Computed values

calcium orthostannate (I4/mmm, tetragonal), under 16 GPa pressure by rigid-ion Morse (force field) => elastic constant C44 43.76 GPa, Poisson's ratio (Hill average) 0.336, longitudinal speed of sound in a polycrystal 7.762 km/s, transverse speed of sound in a polycrystal 3.859 km/s, elastic Debye temperature 556.9 K
Mg2Zr2PdAuIn2 (P-4m2, tetragonal) by SCAN+rVV10 => energy of formation -0.6 eV/atom
H8Mn3P2O12 (P21/c, monoclinic) by PBEsol (remark: not the ground state; without LO-TO splitting) => top optical phonon 3046 cm-1
ScCo2Sn (Pm-3m, cubic) by r²SCAN (remark: doubtful) => volume 15 Å³/atom; vs experiment: ScCo2Sn (Fm-3m): volume = 14.81 Å³/atom (diffraction)
Cu2HgGeOTe3 (Cm, monoclinic) by PBEsol => density 7.061 g/cm³, mean distance to the nearest neighbour 2.256 Å, lattice constant a 8.350 Å, lattice constant b 8.310 Å, lattice constant c 6.765 Å, β of the conventional cell 126.8 °
SnBiSe3 (R-3, rhombohedral) by HSE06+D3 (remark: doubtful: two programs disagree under rev-vdW-DF2) => theoretical band gap 0.6 eV
PdPtNi6 (P-6m2, hexagonal), ISPIN = 1 by WC (remark: doubtful: it includes the strain energy of another functional's geometry) => energy relative to the ferromagnetic start 53.77 meV per Ni atom
antimony selenobromide (P63mc, hexagonal) by r²SCAN+D4 => volume 30 Å³/atom
high quartz (silicon dioxide), +1.2% [0001] uniaxial strain by G0W0+BSE => binding energy of the lowest direct exciton 1.148 eV, refractive index at 589 nm with excitons 1.524; vs experiment: unstrained SiO2 (high (β) quartz, P6222): refractive index = 1.54 (at 589 nm, mean over directions, high-temperature form); unstrained SiO2 (α-quartz, P3121): exciton binding energy = 0.6 eV (single crystal, approximate, absorption edge minus first exciton peak)
Ca2IrInO6 (C2/m, monoclinic) by r²SCAN => net moment 0.2 μB/atom
V3FeN (Cmcm, orthorhombic) by MACE-MPA-0 (machine-learned potential) => energy of formation -0.6 eV/atom
Sr2FeAsO6 (I4/m, tetragonal), ↑↓↑↓ spin stacking of (110) planes by HSE06 => theoretical band gap 3.3 eV
hexagonal dichromium nitride, -2.4% [0001] uniaxial strain by PBEsol => density of states within about 0.2 eV of the Fermi level 0.980 states/eV per atom, energy relative to the unstrained cell 4.399 meV/atom, uniaxial stress, positive in tension -6.478 GPa
Hg8Ag (I4/mmm, tetragonal) by MGGAC => density of states within about 0.2 eV of the Fermi level 0.324 states/eV per atom
C7H8O2Se (P-1, triclinic) by LDA (remark: doubtful: it includes the strain energy of another functional's geometry) => energy of formation -0.2 eV/atom
CaGe2O5 (P-1, triclinic), biaxially strained by -1.5% in the (001) plane by r²SCAN => theoretical smallest direct gap 3.528 eV
Sc2VAsO8 (Amm2, orthorhombic) by SevenNet-0 (machine-learned potential) => lowest optical phonon at the zone centre (negative if imaginary) 122.0 cm⁻¹
Ti2W2C3 (R-3m, rhombohedral) by PBEsol (remark: without LO-TO splitting) => top optical phonon 711 cm-1
C4H5BrN2O (P-1, triclinic), under 2 GPa pressure by r²SCAN+rVV10 => volume 10 Å³/atom; vs experiment: C4H5BrN2O (P-1) at ambient pressure: volume = 11.53 Å³/atom (293 K, diffraction)
Rb2InBiBr6 (R3) by SCAN => volume 40 Å³/atom
AuSbS2 (Pnma) by rev-vdW-DF2 => median energy of the optical transitions 2.801 eV
Zr2InN MAX phase by SevenNet-0 (machine-learned potential) => energy of formation -1.1 eV/atom
HgZn5S5Se (P3m1, trigonal), under uniaxial strain of -2.4% in the [0001] direction, other dimensions fixed by M11 => theoretical smallest direct gap 6.808 eV, median energy of the optical transitions 12.11 eV
CaAu4In2 (I4/mmm, tetragonal) by PET-MAD-S 1.6 (machine-learned potential) => energy of formation -0.5 eV/atom
BaCa2GaO4F (I4/mcm, tetragonal), lattice fixed to that of BaSr2GaO4F by HSE06 => theoretical band gap 5.1 eV
MnPdPtO6 (P-31c, trigonal), ↑↓↑↓ spin stacking of (0001) planes by SCAN+rVV10 => net moment 0.0 μB/atom
Pd8Ni3Pt (P1, triclinic), under uniaxial strain of +1.6% in the [100] direction, other dimensions fixed by HSE06 => theoretical band gap 0.0 eV
Co3CuSe4S4 (C2/m, monoclinic) by rVV10 => lowest optical phonon at the zone centre (negative if imaginary) 95.44 cm⁻¹
RbNa2Li3P2 (R-3m) by DD-r²SCANH => theoretical smallest direct gap 2.343 eV
Nb2GeO6 (C2/c, monoclinic) by PBEsol => volume 13 Å³/atom
Cu2GeP2 (I-42d) by r²SCAN => volume 16 Å³/atom
C4H10Se (P1, triclinic), biaxially strained by +1% in the (010) plane by LDA => hole mass (harmonic mean over directions) 3.728 m_e